Calculated properties

When CaCl2 (Pnnm) is measured, the volume is 28.09 Å³/atom (diffraction). According to SCAN, orthorhombic CaCl2 (Pnnm) has a volume per atom of 27.6 Å³/atom.

At the DFT-PBEsol level, rhombohedral Pb7S4Se3 (No. 166) (R-3m atomic arrangement with 14% mixed pairs) shows a volume per atom of 26.8 Å³/atom.

At the DFT-PBEsol level, Mg4Zn3O7 (R3m) (-0.5% biaxial strain in the (0001) plane) shows a volume per atom of 9.4 Å³/atom.

According to revPBE, orthorhombic S3SnSr (No. 38) has a volume per atom of 26.2 Å³/atom.

At the GFN1-xTB (tight binding) level, rhombohedral Co4GeSi3 (No. 146) (uniaxial strain ε = +2% along [11-20]) shows a volume per atom of 11.7 Å³/atom.

Experimentally, CuIr2S4 (Fd-3m) has a volume of 17.05 Å³/atom (295 K, diffraction). According to DFT-PBE, thiospinel CuIr2S4 (Fd-3m) has a volume per atom of 17.5 Å³/atom.

Measurements on NiZn (P4/mmm) find a volume of 12.19 Å³/atom (diffraction). According to SevenNet-l3i5 (machine-learned potential), beta1-NiZn (No. 123) has a volume per atom of 12.1 Å³/atom.

According to GFN1-xTB (tight binding), 3R-MoSe2 (biaxial ε∥ = +1.5%, (0001) plane) (remark: doubtful: it relaxed to a cell whose proportions differ from the given one's by over 8%) has a volume per atom of 20.7 Å³/atom.

According to SevenNet-l3i5 (machine-learned potential), rhombohedral C2SnTi (No. 166) (at p = 3 GPa) has a volume per atom of 11.6 Å³/atom.

At the DFT-PBEsol level, orthorhombic AlAs3GaIn2Sb (No. 25) shows a volume per atom of 26.8 Å³/atom.

At the DFT-PBE level, monoclinic CO4Si (No. 5) shows a volume per atom of 14.0 Å³/atom.

In experiments on unstrained PtZn (P4/mmm), the volume is 14.40 Å³/atom (diffraction). According to DFT-PBE, L10 PtZn (biaxial ε∥ = -2.4%, (001) plane) has a volume per atom of 14.4 Å³/atom.

At the PET-MAD-S 1.6 (machine-learned potential) level, rhombohedral AgIr8La3 (No. 160) (biaxial ε∥ = -0.75%, (0001) plane) shows a volume per atom of 18.5 Å³/atom.

At the DFT-PBE level, cubic NbNiSi (No. 216) shows a volume per atom of 15.2 Å³/atom.

At the DFT-PBE level, hexagonal Nb4P5Ta (No. 187) shows a volume per atom of 16.0 Å³/atom.

According to DFT-r2SCAN, tetragonal Mg3O4Zn (No. 123) (at p = 20 GPa) has a volume per atom of 8.6 Å³/atom.

According to DFT-PBEsol, Pb2SeTe (R-3m) has a volume per atom of 30.6 Å³/atom.

At the DFT-PBEsol level, hexagonal CHf (No. 186) shows a volume per atom of 15.5 Å³/atom.

At the PET-OMat-S (machine-learned potential) level, trigonal As2BIn (No. 156) shows a volume per atom of 21.0 Å³/atom.

In experiments on KNbO3 (P4mm), the volume is 12.98 Å³/atom (diffraction). At the DFT-r2SCAN level, rhombohedral KNbO3 (No. 160) shows a volume per atom of 13.0 Å³/atom.

At the PET-OMAD-S (machine-learned potential) level, orthorhombic ClCuMgP (No. 25) (at p = 6 GPa) shows a volume per atom of 18.5 Å³/atom.

At the MACE-MPA-0 (machine-learned potential) level, monoclinic Li2NbO6Ta (No. 5) shows a volume per atom of 12.6 Å³/atom.

At the DFT-r2SCAN level, tetragonal Al2AsBi (No. 115) shows a volume per atom of 27.1 Å³/atom.

Experimentally, unstrained MgTe (P63mc) has a volume of 33.00 Å³/atom (diffraction). According to MACE-MPA-0+D3(BJ) (machine-learned potential), wurtzite MgTe (P63mc) (-1.5% biaxial strain in the (0001) plane) has a volume per atom of 32.5 Å³/atom.